Formula  Symmetry  Theory  Volume [Å³/atom]  experiment
Cs₂Nd₂US₆  C2/m, monoclinic  r2SCAN+rVV10  32.9  -
Co₂Pt  Cmcm, orthorhombic  r2SCAN meta-GGA  12.4  -
La₂NiSn₄  Amm2, orthorhombic  r2SCAN meta-GGA  26.4  -
Y₆Fe₂Au  Immm, orthorhombic  r2SCAN meta-GGA  25.3  -
Ni₈Pt₆Ga  P-1, triclinic  r2SCAN meta-GGA  12.8  -
RbCr₂F₇  P2/m, monoclinic  r2SCAN+U  15.4  -
Zr₃RuCu₂  P4/mmm, tetragonal  r2SCAN meta-GGA  17.3  -
C4N4S4Cl2  Pbca  r2SCAN+rVV10  16.9  volume = 17.42 Å³/atom (293 K, diffraction)
C₁₄H₈Br₂N₂O₂Re  P-1, triclinic  r2SCAN+rVV10  12.2  -
CaY₅Ag₆  Cmmm, orthorhombic  r2SCAN meta-GGA  23.9  -
YFe₉Al₂  P4/mbm, tetragonal  r2SCAN meta-GGA  13.9  -
Ba₂Sn₂Bi  Cmmm, orthorhombic  r2SCAN+rVV10  36.2  -